DFT results

Crystal, Symmetry, Case, Functional, Result, experiment
RuAl2, "I4/mmm, tetragonal", -, PET-OMAD-S (machine-learned potential), volume 14 Å³/atom, -
Ge3Si3N8, "Imm2, orthorhombic", "C incorporated on the N sublattice (site 4 of 4), sublattice concentration 1/16", MACE-MPA-0 (machine-learned potential), substitution energy 2.6 eV, -
SiGe (11-20), "P3m1, trigonal", 4.0 Å thick hydrogen-passivated film, LDA, calculated direct band gap 2.056 eV, -
In2GaAlAs4, "P-42m, tetragonal", -, GGA-PBEsol, calculated highest occupied to lowest unoccupied eigenvalue gap 0.000 eV, -
BaSrLiReO6, "F-43m, cubic", "Tc incorporated on the Re sublattice, sublattice concentration 1/4", PET-OMAD-S+D3(BJ) (machine-learned potential), substitution energy 1.6 eV, -
VF4, -, "Sb substituting for V in a sheet, 1 in 4", LDA, "a-axis length 4.582 angstrom; lattice parameter b 5.502 angstrom; thickness between the outermost atoms 3.079 angstrom; doped-site bond distance d_avg, averaged over the 6 nearest neighbours 1.956 angstrom; change in the in-plane area per atom 1.224 %", -
Sr2CN2Cl2 (0 1 0), "C2/m, monoclinic", d_slab = 4.2 Å, GGA-PBEsol, mean nearest-neighbour distance 2.045 angstrom; slab thickness between the outermost nuclei 2.442 angstrom; minimum distance between any two atoms 1.236 angstrom, -
GaAlO3 (11-20), "R3c, rhombohedral", d_slab = 4.9 Å, HSE06@PBE, CBM depth below vacuum 4.4 eV, -
CrB-type ZrNi, -, -, PET-OMAD-S (machine-learned potential), volume 16 Å³/atom, volume = 16.65 Å³/atom (diffraction)
Ta2Mo, "Fmmm, orthorhombic", -, GGA-PBE, K_0 212 GPa, -
lanthanum zirconate pyrochlore, -, "Ce incorporated on the La sublattice, sublattice concentration 1/8", GGA-PBEsol, cell spin magnetic moment 1 Bohr magnetons; largest atomic spin magnetic moment 0.916 Bohr magnetons, -
Y3TaO7, Cmcm, "Zr substituting for Y (8-fold site), 16.7% Zr", GGA-PBE, cell spin magnetic moment 0.999 Bohr magnetons; largest atomic spin magnetic moment 0.488 Bohr magnetons, -